First-principles data

Formula & Space group & Case & Functional & Remark & Result & measured \\
\hline
LaYAl$_{2}$O$_{6}$ & I$\bar{4}$2m & uniaxial strain ε = -3% along [001] & DFT-PBE & - & calculated smallest direct gap 3.861 eV & - \\
Cs2VPbCl6 & Fm-3m & on the lattice of Cs2VPbBr6 & DFT-PBEsol & - & shear modulus (Hill average) 6.76 GPa; Young's modulus (Hill average) 17.55 GPa; elastic constant C11 30.79 GPa; elastic constant C12 6.25 GPa; elastic constant C44 4.44 GPa; largest spin moment on one atom 2.600 μB & - \\
NbS$_{2}$Cl$_{2}$ & C2/m & uniaxial strain ε = -3.6% along [001] & PBE+D3(BJ) & - & volume 20.7 Å³ per atom & unstrained NbS2Cl2 (C2/m): volume 21.75 Å³/atom (diffraction) \\
VSiC2 & P63mc & - & DFT-PBE & doubtful: it includes the strain energy of another functional's geometry & formation energy 0.09 eV per atom & - \\
NaTi$_{4}$BiO$_{8}$ & R3m & - & SevenNet-0 (machine-learned potential) & without LO-TO splitting & highest zone-center phonon 521 cm⁻¹ & - \\
SnBiSbTe$_{4}$ & - & ultrathin sheet, +1.5% equibiaxial in-plane strain & MACE-MPA-0 (machine-learned potential) & - & energy relative to the unstrained cell 2.622 meV/atom; mean in-plane stress, positive in tension 1.132 N/m & - \\
VNbC$_{2}$ & P$\bar{6}$m2 & at the lattice parameters of TaNbC$_{2}$ & WC & - & density of states within about 0.2 eV of the Fermi level 0.660 states/eV per atom; mean Fermi velocity 3.900 10⁵ m/s & - \\
RbPbI2Br & P4/mmm & at 3 GPa & rVV10 & - & electron effective mass 0.13 electron masses & - \\
Pb4SSeTe2 & P2/m & - & HSE03 & - & calculated smallest direct gap 0.925 eV & - \\
YRh2Si2 & I4/mmm & - & MACE-MPA-0 (machine-learned potential) & - & lowest optical phonon at the zone centre (negative if imaginary) 125.5 cm⁻¹ & - \\
MgCuPCl & R3m & - & DFT (LDA) & - & density of states within about 0.2 eV of the Fermi level 0.265 states/eV per atom; mean Fermi velocity 6.239 10⁵ m/s & - \\
MgPdTe4 & P21/c & - & DFT (LDA) & doubtful: it includes the strain energy of another functional's geometry & formation energy -0.37 eV per atom & - \\